First-principles data

- Cu3Au-type ScPt3: BEEF-vdW lattice constant a 4.028 Å [experiment: a = 3.958 Å (diffraction)]
- C15 HfV2 in Fd-3m: LAK C33 192 GPa, C44 48.4 GPa, C66 70.1 GPa [experiment: C44 17 GPa (200 K, sound velocity)]
- Pd2ZrIn in Fm-3m, #225: HSEsol cell volume per atom 17.3 Å3/atom
- TbVO4 in I41/amd: HSE06 bulk modulus 138 GPa [experiment: bulk modulus 122 GPa (zircon, powder, 300 K, high-pressure synchrotron XRD)]
- Cs2KMnF6 in Fm-3m: revPBE+D3 E_f -2.72 eV per atom
- AlBr3 in P21/c, #14: r²SCAN0 lattice constant a 7.579 Å, unit cell dimension b 7.220 Å, c lattice constant 10.447 Å, ∠(a, c) 96.99 degrees
- Sc5Pb3 in P63/mcm: vdW-DF3-opt2 lattice constant a 8.480 Å, c lattice constant 6.127 Å [experiment: a = 8.467, c = 6.158 Å (diffraction)]
- alpha-Hf: BEEF-vdW isotropic shear modulus 58.0 GPa, Young's modulus (isotropic average) 148 GPa, ν (polycrystalline) 0.279, C11 189 GPa, C12 74.2 GPa, C13 69.7 GPa [experiment: shear modulus 55.8 GPa (polycrystal average from elastic constants), Young's modulus 138 GPa (hcp), Poisson's ratio 0.26 (hcp, 298 K), C11 181.1 GPa (single crystal, 298 K), C12 77.2 GPa (α, hcp, single crystal, 298 K, adiabatic), C13 66.1 GPa (α, hcp, single crystal, 298 K, adiabatic)]
- K3Ta2AsS11 in Cc, #9, on the r2SCAN structure: mTASK calculated energy gap 2.81 eV [experiment: optical gap 2.21 eV (powder, electronic absorption spectroscopy)]
- orthorhombic perovskite NaMgF3: r²SCAN+D3 calculated energy gap 8.15 eV
- clinopyroxene CaMgSi2O6: LDA cell volume per atom 10.6 Å3/atom [experiment: volume 10.98 Å³/atom (diffraction)]
- cubic perovskite KMnF3: revPBE isotropic shear modulus 24.1 GPa, Young's modulus (isotropic average) 62.6 GPa, ν (polycrystalline) 0.298, C11 85.7 GPa, C12 34.7 GPa, C13 34.7 GPa [experiment: shear modulus 32.5 GPa (VRH average of elastic constants of Aleksandrov et al.), Poisson's ratio 0.294 (perovskite, single crystal, 298 K, Hill average of single-crystal constants, ultrasonic pulse), C11 115.3 GPa (perovskite, 293 K, sound velocity), C12 39.7 GPa (perovskite, 293 K, sound velocity)]
- Cs-I: r²SCAN0 (remark: from a calculation that gave no moduli) C11 1.7 GPa, C12 2.1 GPa, C13 2.1 GPa, C33 1.7 GPa, C44 1.4 GPa, C66 1.4 GPa [experiment: C11 2.47 GPa (bcc), C12 2.06 GPa (cubic, single crystal, 78 K), C44 1.5 GPa (bcc, 298 K)]
- gupeiite (Fe3Si): PBE+D3 net spin moment 1.21 Bohr magnetons per atom [experiment: saturation moment per atom 1.15 μB (D0_3, polycrystal, 300 K, MPMS magnetometry)]
- rock-salt SrS in Fm-3m, #225: BEEF-vdW E_f -2.26 eV per atom [experiment: formation enthalpy -453 kJ/mol]
- orthorhombic SiP: r²SCAN+rVV10 energy of cohesion 4.35 eV per atom
- BaNd2ZnO5 in I4/mcm, #140: PBEsol cell volume per atom 14.4 Å3/atom [experiment: volume 14.72 Å³/atom (diffraction)]
- CaC2-type LuC2: revPBE+D3 E_f -0.19 eV per atom [experiment: formation enthalpy -117 kJ/mol (298 K)]
- α-Zn3P2 in P42/nmc, #137: revTPSS lattice constant a 8.007 Å, c lattice constant 11.255 Å [experiment: a = 8.1, c = 11.45 Å (tetragonal)]
- otavite (CdCO3): vdW-DF3-opt2 C33 100 GPa, C44 35.0 GPa, C66 44.6 GPa
- ilmenite NiTiO3 in R-3: revPBE+D3 (remark: D3 may have made this false) lattice constant a 5.043 Å, c lattice constant 13.700 Å [experiment: a = 5.044, c = 13.819 Å (ilmenite)]
- monoclinic ZrO2 in P21/c: revPBE+D3 cell volume per atom 11.7 Å3/atom [experiment: volume 11.72 Å³/atom (diffraction)]
- wurtzite BeO in P63mc: SCAN speed of sound for longitudinal waves 12.2 km s⁻¹, speed of sound (shear) 7.42 km s⁻¹, T_Debye 1284 K [experiment: longitudinal speed of sound 12.15 km/s (298 K), transverse speed of sound 7.411 km/s (wurtzite, 298 K, Hill average from single-crystal constants, ultrasonic pulse), Debye temperature 1173 K]
- zinc-blende AlAs in F-43m: OFR2 (remark: without LO-TO splitting) highest optical phonon frequency at Γ 356 cm-1 [experiment: highest zone-centre phonon 363 cm⁻¹ (zinc blende, Raman)]
- K3CdB5O10 in P21/c, #14: vdW-DF3-opt2 calculated direct band gap 3.86 eV
- Mn2ZnAs2 in P-3m1, #164: PBE+U Mn spin moment 4.35 μ_B
- CuSiO3·H2O in R-3, #148: LAK calculated direct band gap 2.02 eV [experiment: band gap 3.8 eV (rhombohedral dioptase, hexahydrate, powder, 300 K, UV-VIS reflectance)]
- NaH3Se2O6 in P21/c, #14, on the r2SCAN structure: QSGW calculated energy gap 8.78 eV [experiment: optical gap 4.9 eV (single crystal, 298 K, approximate value, optical absorption edge)]
- cubic ScF3: HSE06 C33 253 GPa, C44 19.5 GPa, C66 19.5 GPa
- TaFe2 in P63/mmc: RPBE net spin moment 0.33 Bohr magnetons per atom
- SrIn2As2 in P63/mmc, #194: PBE0 cell volume per atom 28.4 Å3/atom
- CsTmZnTe3 in Cmcm, #63, on the r2SCAN+rVV10 structure: PBEsol with ACBN0's U's (remark: 4f levels left out) calculated energy gap 1.99 eV